DFT results

The (11-20) surface of SiC [R-3m] (9.2 Å film) was studied in DFT (LDA), where its mean distance to the nearest neighbour equals 1.678 Å, its distance between the film's outermost nuclei equals 7.678 Å and its shortest distance between two atoms equals 1.350 Å.
C substituting for N (next to 3 Ga and 3 Sc) in Ga1 N3 Sc1 Y1 [P3m1, No. 156] (1 in 12) was studied in DFT (PBE), where its lattice constant a equals 3.291 Å, its lattice constant c equals 7.744 Å, its mean distance from the doped site to its 6 nearest neighbours equals 2.269 Å and its change in volume per atom equals 0.987 %.
Within GFN1-xTB (tight binding), As substituting for Si (site 4 of 6) in Ge1 Si11 [P1, No. 1] (1 in 33) is found to have a calculated widest gap near the Fermi level of 0.541 eV and a calculated gap between filled and empty levels of 0.000 eV.
Within DFT (PBEsol), the (100) surface of orthorhombic NiSi [Pnma, No. 62] (12.8 Å film) is found to have a mean distance to the nearest neighbour of 2.263 Å, a distance between the film's outermost nuclei of 11.81 Å and a shortest distance between two atoms of 2.221 Å.
Ge3 Pt4 Si1 Ti4 [P-43m, No. 215] was studied in DFT (PBEsol), where its longitudinal speed of sound in a polycrystal equals 5.131 km/s, its transverse speed of sound in a polycrystal equals 2.602 km/s and its elastic Debye temperature equals 337.0 K.
Within PBE+D3, the (100) surface of ordered Ga0.5Al0.5N [Pmn21, No. 31] (9.4 Å film) (remark: doubtful: it includes the strain energy of another functional's geometry) is found to have a surface energy of 2.35 J/m².
A 2D sheet of Ge1 S1 Se4 Sn3 Te3 was studied in DFT (r2SCAN) (remark: doubtful), where its work function equals 5.07 eV.
Within PBE+D3, the (11-20) surface of wurtzite GaAs [P63mc] (10.0 Å film) is found to have an electron affinity of 3.69 eV. In experiments on GaAs (F-43m), the electron affinity is 4.07 eV (300 K).
Within DFT (LDA), a 2D sheet of Pt1 S2 [P-3m1, No. 164] (4 layers) is found to have an ionization energy of 5.35 eV.
Within SevenNet-l3i5 (machine-learned potential), a neutral vacancy on the B sublattice (site 1 of 2) in beta-MoB2 [R-3m, No. 166] (24-atom cell, Mo-rich) is found to have a formation energy of 1.24 eV.
Within SevenNet-l3i5 (machine-learned potential), Al2 Ga1 In1 O6 [Cm, No. 8] is found to have a shear modulus (Hill average) of 64.08 GPa, a Young's modulus (Hill average) of 168.4 GPa, a highest zone-centre vibration of the computed cell of 721.3 cm⁻¹, an energy of mixing from GaAlO3 and InAlO3 in the Cm structure of -35.23 meV/atom, a Poisson's ratio (Hill average) of 0.314 and a longitudinal speed of sound in a polycrystal of 6.893 km/s.
A neutral vacancy on the N sublattice (next to 4 Hf and 2 Ti) in ordered Hf0.5Ti0.5N [P4/mmm, No. 123] (32-atom cell, from the pure elements) was studied in PET-OMat-S (machine-learned potential), where its formation energy equals 3.54 eV.
Within PBE+D3, Ge substituting for B in B1 Mg1 Na1 O3 [C2/c, No. 15] (1 in 6) is found to have a net spin moment of the cell of 1 μB and a largest spin moment on one atom of 0.670 μB.
Zn substituting for Al (site 2 of 2) in Al5GaN6 [P31m] (6.67% Zn) was studied in DFT (LDA), where its net spin moment of the cell equals 0.924 μB and its largest spin moment on one atom equals 0.121 μB.
Within DFT (PBE), the (100) surface of Cd1 Hg3 Mg1 S5 [Imm2, No. 44] (4.1 Å film) (remark: doubtful: it includes the strain energy of another functional's geometry) is found to have a surface energy of 0.22 J/m².
The (100) surface of Cu1 La1 O1 Te1 [P4/nmm, No. 129] (4.1 Å film) was studied in DFT (PBEsol), where its surface energy equals 0.59 J/m².
Within DFT (r2SCAN), the (100) surface of Ge1 O4 Zr1 [I-4m2, No. 119] (7.6 Å film) is found to have an electron affinity of 3.59 eV.
The (110) surface of stishovite (SiO2) (14.8 Å film) was studied in HSE06@PBE, where its calculated band gap equals 5.90 eV. When bulk SiO2 (P42/mnm) is measured, the optical gap is 8.75 eV (single crystal, 290 K, optical absorption threshold).
B2 Fe1 Pd1 [Pmn21, No. 31] was studied in MACE-MPA-0 (machine-learned potential), where its volume equals 9.2 Å³ per atom.
Br substituting for Te in altaite (PbTe) (1 in 16) was studied in DFT (PBE), where its calculated widest gap near the Fermi level equals 0.513 eV and its calculated gap between filled and empty levels equals 0.000 eV. Measurements on undoped PbTe (cubic, Fm-3m) find a band gap of 0.31 eV (298 K).
Within DFT (PBEsol), O substituting for P in As2 In6 P3 Sb1 [P31m, No. 157] (1 in 9) (remark: doubtful) is found to have a net spin moment of the cell of 0.179 μB and a largest spin moment on one atom of 0.005 μB.
The (010) surface of C3 Hf1 Nb1 Ta1 [Imm2, No. 44] (11.2 Å film) was studied in WC, where its density of states within about 0.2 eV of the Fermi level equals 0.413 states/eV per atom.
Within PET-MAD-S 1.6 (machine-learned potential), C2 S1 Se1 Ti8 [C222, No. 21] is found to have a transverse speed of sound in a polycrystal of 3.373 km/s and an elastic Debye temperature of 447.7 K.
The (010) surface of ordered Sn0.5Si2.5C [Cm, No. 8] (3.6 Å film) was studied in DFT (r2SCAN), where its electron affinity equals 4.16 eV.
A neutral vacancy on the Cd sublattice in Cd1 Cu2 Se4 Si1 [I-4, No. 82] (32-atom cell, from the pure elements) was studied in DFT (PBE), where its formation energy equals 1.51 eV.
Cu1 Ni1 Ru1 [I4mm, No. 107] was studied in DFT (PBE), where its lattice constant a equals 2.587 Å, its lattice constant c equals 11.07 Å, its density equals 10.01 g/cm³, its mean distance to the nearest neighbour equals 2.546 Å and its shortest distance between two atoms equals 2.535 Å.
Within PBE+D3, the (010) surface of Ba1 S1 Se1 [Cc, No. 9] (9.6 Å film) is found to have an ionization energy of 4.35 eV.
Within DFT (PBE), the (11-20) surface of C1 N1 Nb2 [P3m1, No. 156] (5.0 Å film) is found to have a mean distance to the nearest neighbour of 2.008 Å, a distance between the film's outermost nuclei of 3.482 Å and a shortest distance between two atoms of 1.993 Å.
Within DFT (PBEsol), ordered Sn0.1Si0.4Ge0.5 [Cm, No. 8] is found to have a density of states within about 0.4 eV of the Fermi level of 0.074 states/eV per atom.
The (11-20) surface of Al1 B1 N1 P1 [P3m1, No. 156] (6.3 Å film) was studied in DFT (PBE), where its mean distance to the nearest neighbour equals 1.699 Å, its distance between the film's outermost nuclei equals 5.300 Å and its shortest distance between two atoms equals 1.417 Å.
Within HSE06@PBE, the (010) surface of Mg1 P2 Si1 [Pna21, No. 33] (8.1 Å film) is found to have an ionization energy of 6.09 eV.
Within DFT (PBEsol), a neutral vacancy on the Fe sublattice (site 1 of 2) in B4 Co1 Fe3 [Amm2, No. 38] (24-atom cell) is found to have a mean outward shift of the defect site's first shell of neighbours of -0.030 Å and a largest shift of a host atom of 0.071 Å.